## GeBr4 [I-42m]
r²SCAN+D3(BJ) results
mean atomic volume: 34.8 Å3/atom
expt.: GeBr4 (P21/c): volume 34.68 Å³/atom (93 K, diffraction)

## NiPtCu12 [P-1]
PET-OMat-S (machine-learned potential) results
mean atomic volume: 12.0 Å3/atom

## InNbS3 [P2_1/m, No. 11], (100) in-plane biaxial strain of -1%
rev-vdW-DF2 results
mean atomic volume: 19.5 Å3/atom

## Mn2CoInN [P4/mmm, No. 123]
SevenNet-l3i5 (machine-learned potential) results
mean atomic volume: 11.9 Å3/atom

## MgFeIrSn [F-43m, No. 216]
MACE-MPA-0 (machine-learned potential) results
mean atomic volume: 15.8 Å3/atom

## DyCu2Si2 [I4/mmm]
PET-OMat-S (machine-learned potential) results
mean atomic volume: 15.7 Å3/atom

## thallous oxide [R-3m, No. 166]
rev-vdW-DF2 results
mean atomic volume: 23.3 Å3/atom
expt.: volume 22.51 Å³/atom (diffraction)

## NiAgMn3 [Cm, No. 8]
DFT-PBEsol results
mean atomic volume: 13.5 Å3/atom

## AlB2-type zirconium diboride, -1% uniaxial strain parallel to [1-100]
SOGGA results
mean atomic volume: 10.0 Å3/atom
expt.: unstrained ZrB2 (P6/mmm): volume 10.18 Å³/atom (diffraction)

## Fe4CoMn3 [P4/mmm, No. 123]
hybrid DFT (HSE06) results
remark: doubtful
mean atomic volume: 13.9 Å3/atom

## HoFe3Cu2 [P6/mmm, No. 191]
PET-OMat-S (machine-learned potential) results
mean atomic volume: 14.4 Å3/atom

## body-centered cubic sulphur hexafluoride
HSE06+D3 results
remark: doubtful: two programs disagree under rev-vdW-DF2
mean atomic volume: 13.7 Å3/atom
expt.: SF6 (C2/m): volume 12.64 Å³/atom (diffraction)

## Ti3Sn [Cmcm], -4.5% biaxial strain in the (001) plane
vdW-DF-cx results
mean atomic volume: 16.5 Å3/atom

## LaRuC2 [P4_1, No. 76]
DFT-PBEsol results
mean atomic volume: 14.6 Å3/atom

## LiAu2F4 [Fd-3m, No. 227]
DFT (LDA) results
mean atomic volume: 13.5 Å3/atom

## Sr2Au2Bi [Immm, No. 71]
DFT-PBEsol results
mean atomic volume: 27.6 Å3/atom

## Zr4B3C [Pm-3m, No. 221]
PET-OMAD-S (machine-learned potential) results
mean atomic volume: 13.9 Å3/atom

## MnPd5 [Amm2, No. 38], -1.5% uniaxial strain parallel to [100]
DFT (r2SCAN) results
mean atomic volume: 14.9 Å3/atom

## rock-salt germanium monotelluride
WC results
mean atomic volume: 25.9 Å3/atom
expt.: volume 27.16 Å³/atom (diffraction)

## C24H16S2 [P2_1/c, No. 14]
HSE06+D3 results
mean atomic volume: 9.9 Å3/atom
expt.: volume 10.14 Å³/atom (293 K, diffraction)

## Bi4SeSTe4 [Pm]
rev-vdW-DF2 results
mean atomic volume: 32.4 Å3/atom

## SrFeAl2 [P2_1/m, No. 11]
DFT (r2SCAN) results
mean atomic volume: 22.3 Å3/atom

## Ba3ZnAs2O [P4/mmm], at 1 GPa
DFT (r2SCAN) results
mean atomic volume: 32.4 Å3/atom

## CsHg2TlTe4 [I222]
PBEsol+D3(BJ) results
remark: doubtful: it relaxed to a cell whose proportions differ from the given one's by over 8%
mean atomic volume: 34.9 Å3/atom

## Ti2GeAs3 [P-4m2, No. 115]
SG4 results
mean atomic volume: 16.2 Å3/atom

## Sc5MnPd4 [P4/mmm, No. 123]
HISS results
mean atomic volume: 18.6 Å3/atom

## YScN2 [C2, No. 5], (010) in-plane biaxial strain of -2%
DFT (r2SCAN) results
mean atomic volume: 12.7 Å3/atom

## K2H4SnS2O10 [P-1, No. 2]
DFT-PBEsol results
mean atomic volume: 13.0 Å3/atom

## TaCo3 [I4/mmm, No. 139]
PET-OMat-S (machine-learned potential) results
mean atomic volume: 12.2 Å3/atom
expt.: TaCo3 (Pm-3m): volume 12.36 Å³/atom (diffraction)

## Pb3SeTe2 [I4/mmm]
DFT (r2SCAN) results
mean atomic volume: 33.2 Å3/atom

## Ca3Ta2O3S4 [P6_3, No. 173]
DFT-PBEsol results
mean atomic volume: 18.1 Å3/atom

## cubic Pt3Al, (111) in-plane biaxial strain of -2%
optB88-vdW results
mean atomic volume: 14.8 Å3/atom